Computed values

Q: What does PBE+D3(BJ) give for zinc metasilicate in No. 8 (remark: doubtful)?
A: The hole effective mass (harmonic mean over directions) is 1.459 m₀.

Q: What does AM05 give for MnP-type PdSi in Pnma?
A: The density of electronic states g(E) within roughly 0.4 eV on either side of the Fermi level is 0.285 states/eV per atom.

Task: estimate the PBE+U result for TiPO4 in Cmcm (-0.5% biaxial strain in the (010) plane).
Answer: calculated energy band gap 0.00 eV

Q: What does CHGNet 0.3.0 (machine-learned potential) give for double perovskite MgLa2TiO6 ([100] axis strained by +1.6%, remaining dimensions unchanged)?
A: The E_strain is 2.260 meV per atom and the stress along the uniaxial loading direction (positive for tension) is 3.505 GPa.

Task: estimate the revTPSS result for SnSi7C8 in No. 160 (shear strain of +2.4% between the [0001] and [1-100] directions) (remark: doubtful).
Answer: effective mass of electrons 0.48 m₀

Q: What does SevenNet-l3i5+D3(BJ) (machine-learned potential) give for Ga6TeSe2S3 in No. 8?
A: The V/N is 24.2 Å3/atom.

Task: estimate the r²SCAN result for TaVRu2 in No. 123 (-0.75% biaxial strain parallel to (001)).
Answer: strain perpendicular to the (001) plane 0.902 %

Q: What does MACE-MPA-0 (machine-learned potential) give for Ir2Si in No. 194 (pressure: 5 GPa)?
A: The lowest q = 0 optical phonon frequency ν_opt (minus sign if imaginary) is -179.0 cm-1.

Task: estimate the PBE result for iron in No. 225 (remark: doubtful).
Answer: V/N 10.2 Å3/atom
Experimentally, it has a volume of 11.58 Å³/atom (diffraction).

Q: What does PBEsol give for ScInN2 in No. 12 (+1.6% biaxial strain parallel to (001))?
A: The unit cell dimension a is 21.56 Å, the length of lattice vector b is 3.280 Å, the lattice constant c is 5.542 Å, the crystal density is 6.396 g/cm³, the nearest-neighbor distance averaged over all atoms is 2.279 Å and the shortest Sc–X distance (X in the first shell) is 2.245 Å.

Task: estimate the LDA result for CrMn2GaN in No. 25.
Answer: E_form -0.46 eV atom⁻¹

Q: What does PBE give for BaNi2PAs in No. 99 (non-spin-polarized)?
A: The V/N is 19.4 Å3/atom.

Task: estimate the r²SCAN result for TaNb2VO10 in No. 6.
Answer: calculated lowest direct bandgap 1.544 eV

Q: What does rev-vdW-DF2 give for MgSn2GeO4 in Cm (at 2 GPa)?
A: The V/N is 14.5 Å3/atom.

Q: What does PBE+U give for CrMnSb2O6 in R3?
A: The maximum site-projected spin moment is 4.120 Bohr magnetons.

Q: What does PBE give for Tl2ZnSiS4 in No. 12 (at the lattice parameters of Tl2ZnTiS4)?
A: The hole effective mass (harmonic mean over directions) is 0.622 m₀.